compound	symmetry	system	experiment	theory	result
KScTi₂O₆	No. 38	-	-	r2SCAN	density 3.28 g cm⁻³; energy relative to competing phases 47 meV per atom; E_coh per atom 6.38 eV/atom
double perovskite La₂NiPtO₆	-	-	-	PBE	density 8.18 g cm⁻³; energy relative to competing phases 13 meV per atom; E_coh per atom 5.81 eV/atom
sodium hexachloroniobate	No. 146	-	-	r2SCAN+rVV10	density 2.59 g cm⁻³; energy relative to competing phases 18 meV per atom; E_coh per atom 3.68 eV/atom
Li₁₁Co₂N₇	No. 5	NSP calculation	-	r2SCAN	V/N 9.4 Å³ per atom
ZnMnTi₂O₆	No. 146	-	-	r2SCAN	modulus of rigidity (G) 76 GPa; modulus of elasticity in tension 199 GPa
Cs2PbHgCl6	Fm-3m	-	-	r2SCAN+rVV10	density 4.56 g cm⁻³; energy relative to competing phases 13 meV per atom; E_coh per atom 2.98 eV/atom
Pb5O4S	P21/m	-	-	HSE06	calculated energy band gap 1.89 eV
Cs₂NaInF₆	No. 225	-	-	PBE0	total magnetic moment per atom 0.00 Bohr magnetons per atom
lithium aluminate	No. 12	-	LiAlO2 (P41212): formation enthalpy -1190 kJ/mol (298 K, Kubaschewski's thermochemical tables)	r2SCAN	formation energy per atom -2.90 eV/atom
Pb₃ZrF₁₀	No. 63	-	-	PBE0	calculated energy band gap 6.91 eV
Fe₂WSi	No. 156	-	-	r2SCAN	maximum local magnetic moment 2.38 Bohr magnetons; μ0M 0.05 T; absolute DOS spin polarization at EF 1 %; energy of the lowest non-ferromagnetic order relative to the ferromagnetic state -33 meV per magnetic atom
YHf₄Ga₄As	No. 59	-	-	r2SCAN	density 9.76 g cm⁻³; E_coh per atom 5.19 eV/atom; total DOS at the Fermi energy 0.365 per eV per atom